formula  symmetry  system  experiment  method  result
CaGdO₂  R3̄m  -  -  Meep, on r²SCAN  wire-grid extinction ratio at 365 nm 0.2 dB; wire-grid transmittance at 365 nm 63 %
HfW₇  P4/mmm  -  -  r²SCAN  formation energy 0.0 eV per atom
monoclinic AlNbO₄  C2/m  gap: HSE06, wavelength: 589, thickness: 500  -  r²SCAN with independent particles and HSE06's gap, at 589 nm  refractive index at 589 nm, if that lies below the direct gap 2.009; birefringence at 589 nm, if that lies below the direct gap 0.080
Li₂BaPt  Pmmn  -  -  r²SCAN  spin polarisation of the current, negative for the minority spin 0.00 %; lowest plasma frequency of any direction 2.04 eV; highest plasma frequency of any direction 2.41 eV; resistivity times mean free path 43.1 10⁻¹⁶ Ω m²; resistivity times mean free path, along the best axis 39.3 10⁻¹⁶ Ω m²; resistivity times mean free path, along the worst axis 49.5 10⁻¹⁶ Ω m²
MoTe₄Br  P1̄  -  -  r²SCAN+rVV10  volume 31 Å³ per atom
Nb₄N₅ (001) surface  I4/m  -  -  r²SCAN  work function 3.2 eV
Lu₅Si₃  P6₃/mcm  -  volume = 22.35 Å³/atom (diffraction)  r²SCAN  volume 22 Å³ per atom
NaGe₂N₃  Cmc2₁  -  -  an optimally tuned hybrid (PBE-based)  tuned share of exact exchange at short range 23.9 %; spread of the Wannier function that it's tuned on 1.45 Å²
GdZnSi  P6̄m2  -  -  PBEsol  mean spin polarisation of a current that phonons alone scatter 48 %; largest spin polarisation along any direction of a current that phonons alone scatter 63 %; size of the mean spin polarisation of a current that phonons alone scatter 48 %; phonon-limited resistivity at 300 K along the best direction 26.65 μΩ cm
Cu₂GeTeS₂  Imm2  gap: own, wavelength: 365, period: 100, width: 30, height: 150  -  Meep, on r²SCAN  wire-grid extinction ratio at 365 nm 22.7 dB; wire-grid transmittance at 365 nm 68 %
Ba₃AlAs₃  Cmce  -  -  r²SCAN+rVV10  theoretical band gap 0.9 eV
HfPd15Pb4  P4/mmm  -  -  r²SCAN  bulk modulus 152 GPa